Simulation summary

- Pb5S3Se2 in C2/m: DFT-PBEsol shear modulus (Hill average) 31.58 GPa, Young's modulus (Hill average) 80.01 GPa, Poisson's ratio (Hill average) 0.267, longitudinal speed of sound in a polycrystal 3.522 km/s, transverse speed of sound in a polycrystal 1.986 km/s
- trigonal AlSiCN in P3m1, #156, under an applied pressure of 4 GPa: DFT (r2SCAN) change in volume -1.763 %
- tetragonal ZnAgNaSiTe4 in I-4, #82: DFT (LDA) mean electron mass 0.13 electron masses
- rhombohedral Nb2WV2 in R-3m, #166: DFT-PBEsol (remark: without LO-TO splitting) top optical phonon 252 cm⁻¹
- tetragonal Hg4SSeTe2 in I-42m, #121: PET-MAD-S 1.6 (machine-learned potential) shear modulus (Hill average) 12.86 GPa, Young's modulus (Hill average) 35.14 GPa, elastic constant C11 52.97 GPa, elastic constant C12 39.46 GPa, elastic constant C13 39.29 GPa, elastic constant C33 52.36 GPa
- rhombohedral Al4CdSb4Se in R3m, #160: vdW-DF3-opt2 (remark: doubtful: it includes the strain energy of another functional's geometry) energy of formation -0.27 eV per atom
- monoclinic WP4 in C2/c, #15: DFT-PBEsol bulk modulus 154 GPa
- trigonal Sn2As2Te5 in P-3m1, #164, (0001)-plane biaxial strain: +1%: r2SCAN+rVV10 lowest optical phonon at the zone centre (negative if imaginary) -50.78 cm⁻¹
- monoclinic GaInMo2O6 in Pm, #6: DFT-PBEsol energy of formation -1.48 eV per atom
- triclinic TeSe3O in P1, #1, (010)-plane biaxial strain: +2%: r2SCAN50 volume 28.8 Å³ per atom
- Mo2CoB2 in Immm: BEEF-vdW volume 10.3 Å³ per atom
- hexagonal Ag3Ti in P6_3/mmc, #194: PBEsol+SOC net moment 0.28 μB per atom
- trigonal Ag2CaTe2 in P-3m1, #164: DFT-PBEsol energy of formation -0.66 eV per atom
- tetragonal CdCa4Ba in P4/mmm, #123, (001)-plane biaxial strain: -1.5%: DFT-PBEsol lowest optical phonon at the zone centre (negative if imaginary) 35.61 cm⁻¹
- BSiAsN4 in R3: r2SCAN+rVV10 (remark: doubtful: it includes the strain energy of another functional's geometry) energy of formation -0.59 eV per atom
- orthorhombic Ti2C in Cmcm, #63: DFT-PBEsol density of states within about 0.2 eV of the Fermi level 0.512 states/eV per atom, Drude plasma energy (mean over directions) 3.203 eV, resistivity times mean free path, ρλ (mean over directions) 17.31 10⁻¹⁶ Ω m²
- monoclinic Tl2RbGd3S6 in C2/m, #12: PBEsol+U net moment 1.75 μB per atom
- rhombohedral RhLiNa2Cl6 in R3, #146: DFT-PBEsol static permittivity 5.8
- monoclinic ordered CdSe0.25Te0.75 in Pm, #6, (001)-plane biaxial strain: -1%: hybrid DFT (HSE06) (remark: without LO-TO splitting) top optical phonon 174 cm⁻¹
- orthorhombic CrB: SCAN density of states within about 0.2 eV of the Fermi level 0.595 states/eV per atom, mean Fermi velocity 3.637 10⁵ m/s
- trigonal Cd2OS in P3m1, #156, under an applied pressure of 1 GPa: DFT-PBEsol volume 19.8 Å³ per atom
- cubic CuCdLaCa in F-43m, #216: HSE12 calculated band gap 0.00 eV
- L10 FeNi in P4/mmm, #123, +3.6% shear deformation between [001] and [100]: DFT (LDA) density of states within about 0.2 eV of the Fermi level 0.751 states/eV per atom, mean Fermi velocity 3.872 10⁵ m/s, spin polarisation near the Fermi level -4.09 %, largest spin moment on one atom 2.305 μB, energy relative to the unstrained cell 6.787 meV/atom, shear stress 5.833 GPa [measured: unstrained FeNi (alloy, Fm-3m): ordered moment 2.6 μB (for Fe, neutron diffuse scattering)]
- trigonal Ta2Li2SeS3 in P3m1, #156: RPA@r2SCAN energy of formation -1.43 eV per atom